Calculated properties

Q: What does SCAN give for a sheet of Ge2SSe (P21/m) (3 layers)?
A: The ionization energy is 4.9 eV.
As measured, Ge2SSe (alloy, Pnma) has an ionisation energy of 5.6 eV (XPS).

Task: estimate the PBE+D3(BJ) result for a sheet of BiSbS3 (Cm) (1 layer) (remark: doubtful).
Answer: ionization energy 6.2 eV

Task: estimate the vdW-DF-cx result for the (010) face of zirconium disulphide (P21/c) (6.3 Å film).
Answer: ionization energy 4.2 eV
Experimentally, ZrS2 (P-3m1) has an ionisation energy of 6.9 eV (single crystal, (001) face, photoemission threshold).

Q: What does PBEsol give for the (100) face of GaInAs2 (C2) (8.4 Å film)?
A: The ionization energy is 5.0 eV.

Q: What does r2SCAN give for the (010) face of Au2LiKS2 (Amm2) (14.7 Å film) (remark: doubtful: the cells may differ in a second way, such as a distortion that only some of them made, so their differences needn't come from the stated change)?
A: The ionization energy is 4.8 eV.

Q: What does r2SCAN+D4 give for a sheet of In6TeSe3S2 (remark: doubtful)?
A: The ionization energy is 6.2 eV.

Task: estimate the PBEsol result for the (110) face of chalcopyrite lithium indium ditelluride (I-42d) (6.9 Å film).
Answer: ionization energy 5.4 eV

Q: What does PBE0@PBE give for the (10-10) face of Mg6SeTe5 (P-3m1) (10.7 Å film)?
A: The ionization energy is 5.7 eV.

Q: What does LDA give for a 2D sheet of bismuth(III) bromide (C2/m) (2 layers)?
A: The ionization energy is 7.0 eV.

Q: What does LDA give for a 2D sheet of GaInSe2 (P-3m1) (3 layers) (remark: doubtful)?
A: The ionization energy is 5.8 eV.

Q: What does PBE give for the (110) surface of zinc-blende ZnS (F-43m) (5.8 Å film)?
A: The ionization energy is 6.0 eV.
In the lab, it shows an ionisation energy of 7.5 eV ((110) face, photoemission).

Task: estimate the PBE result for the (110) face of chalcopyrite-type zinc tin diphosphide (8.0 Å film).
Answer: ionization energy 5.1 eV
When ZnSnP2 (I-42d) is measured, the ionisation energy is 5.2 eV.